{"compound": "cubic perovskite KTaO3", "method": "LDA", "remark": "without LO-TO splitting", "highest-frequency Γ mode without LO–TO splitting [cm⁻¹]": 553, "observed": "highest zone-centre phonon 546 cm⁻¹ (single crystal, 300 K, hyper-Raman scattering)"}
{"compound": "spinel ZnFe2O4", "space_group": "Fd-3m", "method": "r2SCAN+D3", "remark": "the highest of several; with HSE06's ε∞", "longitudinal optical phonon frequency at the Γ point [cm⁻¹]": 661}
{"compound": "MnP-type PtGe", "space_group": "Pnma", "method": "PET-OMat (a learned potential that was trained on PBE), at its own relaxed structure and not DFT's", "E_f [eV atom⁻¹]": -0.46, "observed": "formation enthalpy -91 kJ/mol (by direct synthesis calorimetry)"}
{"compound": "malayaite (CaSnSiO5)", "method": "B3LYP", "a [angstrom]": 6.793, "unit-cell parameter b [angstrom]": 8.943, "c-axis length [angstrom]": 7.261, "β [°]": 113.89, "observed": "a = 6.668 Å (X-ray diffraction, on the paper's own axes)"}
{"compound": "zinc-blende AlAs", "space_group": "F-43m", "method": "HSE06", "ω_max(Γ) with LO-TO splitting [cm⁻¹]": 402, "longitudinal optical phonon frequency at the Γ point [cm⁻¹]": 402, "observed": "zone-centre LO phonon 402 cm⁻¹ (300 K)"}
{"compound": "SmScO3", "space_group": "Pnma", "method": "HSEsol", "ε∞": 4.23}
{"compound": "cubic BaSnO3", "space_group": "Pm-3m, cubic", "method": "HSE06", "theoretical smallest direct gap [eV]": 3.05, "observed": "smallest direct gap 3.57 eV (cubic perovskite, single crystal, 300 K, STEM-EELS)"}
{"compound": "AlB2-type CrB2", "space_group": "P6/mmm, hexagonal", "method": "optB88-vdW", "isotropic modulus of rigidity [GPa]": 182, "Young's modulus of a randomly oriented polycrystal [GPa]": 440, "Poisson coefficient ν in the isotropic approximation": 0.206, "elastic stiffness constant C11 [GPa]": 598, "elastic stiffness constant C12 [GPa]": 132, "elastic stiffness constant C13 [GPa]": 97.8, "observed": "shear modulus 175 GPa (single crystal, 300 K, rectangular parallelepiped resonance), Young's modulus 540 GPa, Poisson's ratio 0.206 (single crystal, 300 K, rectangular parallelepiped resonance), C11 583.7 GPa (single crystal, 300 K, rectangular parallelepiped resonance), C12 117.3 GPa (single crystal, 300 K, rectangular parallelepiped resonance), C13 119.7 GPa (single crystal, 300 K, rectangular parallelepiped resonance)"}
{"compound": "wolframite-type FeWO4", "method": "LAK", "E_f [eV atom⁻¹]": -2.16, "observed": "formation enthalpy -1184 kJ/mol (298 K)"}
{"compound": "tetragonal Tl6SI4", "space_group": "P4/mnc, tetragonal", "system": "at the r2SCAN+rVV10 geometry", "method": "G0W0 from r2SCAN, plus r2SCAN's shift by spin-orbit coupling", "theoretical VBM–CBM gap [eV]": 2.36, "observed": "band gap 2.04 eV"}
{"compound": "orthorhombic CsTbCdSe3", "space_group": "Cmcm, orthorhombic", "method": "PBE", "remark": "4f levels left out", "theoretical VBM–CBM gap [eV]": 2.06, "observed": "band gap 2.6 eV (single crystal, (001) face)"}
{"compound": "monoclinic RbBiGeS4", "space_group": "P21/c, monoclinic", "method": "LAK", "E_f [eV atom⁻¹]": -0.76}
{"compound": "monoclinic KCu3S2", "space_group": "C2/m, monoclinic", "method": "PBE", "E_f [eV atom⁻¹]": -0.47}
{"compound": "rock-salt NaCl", "space_group": "Fm-3m", "method": "r2SCAN0", "E_f [eV atom⁻¹]": -2.13, "observed": "formation enthalpy -411.15 kJ/mol (298.15 K)"}
{"compound": "α-SnSe", "method": "r2SCAN", "remark": "of the electrons alone, at long wavelengths", "optical refractive index": 3.64, "birefringence δ": 0.198, "observed": "refractive index 3.9 (orthorhombic distorted rock salt, 300 K)"}
{"compound": "hexagonal Yb2Ni12P7", "space_group": "P-6, hexagonal", "method": "B3LYP", "magnetization M [μB per atom]": 0.00}